- rhombohedral Sr3Cr2O8 [R-3m]: LDA magnetization M 0.15 μ_B/atom [experimental value: Sr3Cr2O8 (monoclinic, orbitally ordered, C2/c): saturation moment per atom 0.1515 μB (single crystal, in a saturating field, 1.5 K, pulsed high-field magnetisation)]
- Fe2Ge3 [P-4c2]: vdW-DF-cx magnetization M 0.00 μ_B/atom
- CaIrO3 [Cmcm]: PBEsol (remark: in its own antiferromagnetic order) magnetization M 0.00 μ_B/atom [experimental value: saturation moment per atom 0.008 μB (polycrystal, 5 K, SQUID magnetometry)]
- CrCl3 [C2/m]: PBEsol magnetization M 0.75 μ_B/atom [experimental value: CrCl3 (rhombohedral low-temperature phase, R-3): saturation moment per atom 0.75 μB (in a saturating field, 2 K, magnetization)]
- triclinic Fe2B2O5 (iron pyroborate) [P-1]: PBE+D3 (remark: D3 may have made this false; in its own antiferromagnetic order) magnetization M 0.00 μ_B/atom
- tetragonal BaMn2P2 [I4/mmm]: BLYP (remark: in its own antiferromagnetic order) magnetization M 0.00 μ_B/atom
- lacunar spinel GaV4S8 [F-43m]: r2SCAN0 magnetization M 0.54 μ_B/atom [experimental value: saturation moment per atom 0.062 μB]
- spinel cobalt chromite [Fd-3m]: r2SCANh magnetization M 0.43 μ_B/atom [experimental value: saturation moment per atom 0.0257 μB (spinel, 0 K)]